Cs2HgBr4 (P21/c): theory against experiment

Volume
- calculated, r2SCAN: 41.47 Å³/atom
- calculated, r2SCAN+rVV10: 39.16 Å³/atom
- experiment: 40.00 Å³/atom (213 K, diffraction)